Calculated properties

SrMg₄S₅ (C2/m) by GGA-PBEsol => formation energy -1.6 eV per atom
TiAgB (Cmcm), +2.4% biaxial strain in the (100) plane by r2SCAN meta-GGA => volume 13 Å³ per atom
VNi5 (Cmmm) by HSE06 hybrid DFT => formation energy 0.0 eV per atom
SrPtAs₂ (P2/m) by RPA@r²SCAN (remark: doubtful: it includes the strain energy of another functional's geometry) => formation energy -0.9 eV per atom
scandium oxybromide (Imma) by MACE-MPA-0+D3(BJ) (machine-learned potential) (remark: without LO-TO splitting) => highest zone-center phonon frequency 563 cm⁻¹
Nb₈AsP₇ (Cmm2) by MACE-MPA-0 (machine-learned potential) (remark: without LO-TO splitting) => highest zone-center phonon frequency 289 cm⁻¹
GeSiCSn (P3m1), at 5 GPa by HSE06 hybrid DFT => density of states within about 0.2 eV of the Fermi level 0.013 states/eV per atom
PdGa (Pnma) by GGA-PBEsol => lowest optical phonon at the zone centre (negative if imaginary) 71.03 cm⁻¹
Mo3Ru (Pm-3n) by DFT-LDA => density of states within about 0.2 eV of the Fermi level 1.111 states/eV per atom
bixbyite Al2O3 (Ia-3) by GGA-PBEsol (remark: without LO-TO splitting) => highest zone-center phonon frequency 795 cm⁻¹ [measured: Al2O3 (corundum, R-3c): highest zone-centre phonon = 751 cm⁻¹ (ceramic, Raman backscattering)]
MnHfF6 (R-3), on the lattice of MnTiF6 by HSE06 hybrid DFT => theoretical band gap 5.9 eV
ThTeF₂ (Pmmn) by OFR2 => volume 19 Å³ per atom
KLiSnS₂ (C2/m) by optB88-vdW => lowest optical phonon at the zone centre (negative if imaginary) 37.53 cm⁻¹
ZrSn₂S₄Se₂ (Cm), (010) biaxial strain, ε = +0.75% by r²SCAN+D3(BJ) => volume 25 Å³ per atom
Y₂Au₂Ga (Cmmm) by DFT-LDA => volume 21 Å³ per atom
In₂Ga₂AlP₅ (Imm2) by r²SCAN+D4 => mean electronic relative permittivity 9.059, long-wavelength refractive index (mean over directions) 3.010
VNiSi (Imma) by r2SCAN meta-GGA => electron-phonon coupling constant λ 0.317, electrons' mean free path at 300 K 4.129 nm
Ni₆InSb (P6̄m2) by GGA-PBEsol => bulk modulus 187 GPa
CsAgS (P6₃/mmc), fixed RbAgS cell by HSE06 hybrid DFT => theoretical smallest direct gap 1.795 eV
chalcopyrite copper indium telluride by HSE06 hybrid DFT (remark: doubtful: it includes the strain energy of another functional's geometry) => formation energy -0.4 eV per atom [measured: formation enthalpy = -107.1 kJ/mol]
MoPt3 (Pmmm) by EAM (force field) => lowest optical phonon at the zone centre (negative if imaginary) 50.06 cm⁻¹
Zn₄Se₃Te (Pmm2), shear strain of +5.4% between the [100] and [001] directions by r²SCAN+rVV10 => energy relative to the unstrained cell 3.304 meV/atom, shear stress 0.827 GPa
AgIn2BiS2 (I-4m2) by PBEsol+D3(BJ) => density of states within about 0.2 eV of the Fermi level 0.144 states/eV per atom
nickel monoaluminide (P6/mmm) by r2SCAN meta-GGA => lowest optical phonon at the zone centre (negative if imaginary) 136.1 cm⁻¹